First-principles data

| compound | space group | case | measured | method | result |
|---|---|---|---|---|---|
| GaHg | No. 198 | - | - | GGA-PBE | DOS within ~0.2 eV of EF 0.449 states/eV per atom |
| YCd3 | No. 225 | under an applied pressure of 4 GPa | YCd3 (Fm-3m) at ambient pressure: volume = 25.45 Å³/atom (diffraction) | GGA-PBEsol | volume 21 Å3/atom |